Compound	Space group	experimental value	Method	Remark	Result
Ba3SrYb2Re2O12	Cm	-	r2SCAN meta-GGA	-	volume 14.3 Å³ per atom
Y8BiSb3Te4	R-3m	-	r²SCAN+rVV10	-	shear modulus 38.3 GPa; Young's modulus 96.1 GPa; Poisson ratio 0.25; density 6.33 g/cm³; hydrostatic bulk modulus 65.4 GPa; universal anisotropy index 1.6
Rb3Pb2NpS6	C2/m	-	r²SCAN+rVV10	-	sizes of spin moments (with spin-orbit coupling, Np) 2.22 μB
CsK2Na3Cl6	C2/m	-	r²SCAN+rVV10	-	nearest neighbours (Na–Cl) 2.76 Å; nearest neighbours (K–Cl) 3.10 Å; nearest neighbours (Cs–Cl) 3.27 Å
CaLa2Au2	P4/mbm	-	r2SCAN meta-GGA	-	states at the Fermi level per eV per atom of its element (Ca 3d) 0.82; states at the Fermi level per eV per atom of its element (La 5d) 1.75; states at the Fermi level per eV per atom of its element (La 4f) 0.19; states at the Fermi level per eV per atom of its element (Au 5d) 0.070
Hf4Ru3Rh	I4/mmm	-	r2SCAN meta-GGA	-	bulk modulus 203 GPa
ErTiGe	P4/nmm	volume = 20.22 Å³/atom (diffraction)	r2SCAN meta-GGA	-	volume 20.5 Å³ per atom
Nb3PTe3	P63/m	-	r2SCAN meta-GGA	-	volume 23.8 Å³ per atom
LiBe2PH2	P21/m	-	r²SCAN shifted to the HSE06 gap	-	onset of direct absorption at 1 per μm 4.44 eV; calculated onset above band gap 0.63 eV; onset of direct absorption at 10 per μm 4.58 eV; direct absorption at 589 nm 0.00 per μm; efficiency of an ideal solar cell 0.5 μm thick by direct absorption 0.0 %
K2AgNbO4	I-4	-	r2SCAN meta-GGA	-	distance to the next valence band 0.91 eV
Ag3NbTe2Se2	Cmm2	-	r²SCAN+rVV10	-	shear modulus 11.1 GPa; Young's modulus 29.1 GPa; Poisson ratio 0.30; density 5.71 g/cm³; hydrostatic bulk modulus 24.6 GPa; universal anisotropy index 1.0
U2SiO8·2H2O	Fddd	-	r2SCAN meta-GGA	-	electrons per atom (filled shells, Si 3p) 0.8; band centre from the valence band top (filled shells, Si 3p) -3.96 eV; electrons per atom (filled shells, O 2p) 4.7; band centre from the valence band top (filled shells, O 2p) -2.66 eV
ErAl3(BO3)4	R32	-	r2SCAN meta-GGA	-	electron effective mass 2.80 electron masses
Mg2IrGe2	C2/m	-	r2SCAN meta-GGA	-	electrons per atom (filled shells, Ir 5d) 8.4; band centre from the Fermi level (filled shells, Ir 5d) -3.04 eV; electrons per atom (filled shells, Ge 4s) 1.6; band centre from the Fermi level (filled shells, Ge 4s) -9.02 eV; electrons per atom (filled shells, Ge 4p) 3.3; band centre from the Fermi level (filled shells, Ge 4p) -3.56 eV
K3PaV2O8	C2/m	-	HSE06 hybrid DFT	-	calculated band gap 2.55 eV
Pr(SO4)(OH)	P21/c	-	r2SCAN meta-GGA	-	hole mass (at 4° from [10−1]) 1.7 m_e; hole mass (at 22° from the normal to the bc plane) 3.9 m_e; hole mass (along b) 42 m_e
SrYRu2Si2	P4mm	-	r2SCAN meta-GGA	-	plasma frequency 2.67 eV; rms Fermi velocity 3.02 ×10⁵ m/s; resistivity times mean free path 21.7 ×10⁻¹⁶ Ω m²; lowest plasma frequency 2.55 eV; highest plasma frequency 2.89 eV; resistivity times mean free path along best axis 19.7 ×10⁻¹⁶ Ω m²
Sc2CSe	R-3m	-	r2SCAN meta-GGA	-	mean Bader basin volume (Sc) 10.1 Å³; mean Bader basin volume (C) 18.9 Å³; mean Bader basin volume (Se) 26.4 Å³
V2Al5Ge5	Cmcm	-	r2SCAN meta-GGA	-	bulk modulus 105 GPa
Y2Pt8B	Amm2	-	r2SCAN meta-GGA	-	permittivity at 633 nm (ε1) -8.7; permittivity at 633 nm (ε2) 26
CoNi5Zn4	P4/mmm	-	r2SCAN meta-GGA	-	log moment slope with log volume 0.55; hydrostatic bulk modulus 177 GPa
Ca2Pd3As2	C2/m	-	r2SCAN meta-GGA	-	mean Bader charge (Ca) 1.40 e; mean Bader charge (Pd) -0.48 e; mean Bader charge (As) -0.67 e
Dy2Te5O13	P-1	volume = 15.40 Å³/atom (diffraction)	r²SCAN+rVV10	-	volume 15.0 Å³ per atom
rubidium hexafluorocobaltate(III)	C2/m	-	r²SCAN+U	-	mean Bader basin volume (Rb) 25.9 Å³; mean Bader basin volume (Co) 7.2 Å³; mean Bader basin volume (F) 16.2 Å³
Ba2NiNpS5	Cmc21	-	r²SCAN+rVV10	-	energy above hull 27 meV/atom; cohesive energy 5.13 eV/atom; density 5.28 g/cm³; formation energy with spin-orbit coupling -1.828 eV/atom
InSn2Bi	P4/mmm	-	r²SCAN+rVV10	-	volume 27.9 Å³ per atom
CeInOS2	P4/nmm	-	r2SCAN meta-GGA	-	magnetisation 0.086 T; spin polarisation at Fermi level 77 %
MgIrBi	F-43m	-	r2SCAN meta-GGA	-	bulk modulus 94 GPa
Rb2Au2Pb	C2/c	-	r2SCAN meta-GGA	-	interband ε2 (3 eV) 5.9; interband ε2 (5 eV) 3.9
Fe10Si	C2/m	-	r2SCAN meta-GGA	-	volume 11.5 Å³ per atom
ZrFeGe2	P4/nmm	-	r2SCAN meta-GGA	-	log moment slope with log volume 0.57; hydrostatic bulk modulus 125 GPa
Co4Pt	I4/m	-	r2SCAN meta-GGA	metallic, and in good metals electrons carry most of the heat	electronic thermal conductivity by Wiedemann Franz at 300 K (PBEsol) 160 W/(m K); bulk over shear modulus 2.44; longitudinal sound speed 5.14 km/s; transverse sound speed 2.65 km/s; mean sound speed 2.96 km/s; Debye temperature 387 K; minimum lattice thermal conductivity 1.1 W/(m K)